Calculated properties

## GaAlNAs [P3m1], (11$\bar{2}$0) face, 8.8 Å film
LDA results
ionization energy: 4.71 eV

## LaCu$_{2}$InO$_{4}$ [C2/m]
PBE results
mean electron effective mass: 0.52 m_e

## RhCo$_{2}$ [Immm], (0 0 1) face, 11.5 Å film
PBEsol results
net magnetic moment: 1.42 μB/atom

## NiAs-type CrSb
revPBE results
density of states within about 0.4 eV of the Fermi level: 0.519 states/eV per atom
spin polarisation near the Fermi level: 41.34 %
largest spin moment on one atom: 3.185 μB
lab value: ordered moment 2.5 μB (for Cr, 5 K, neutron powder diffraction)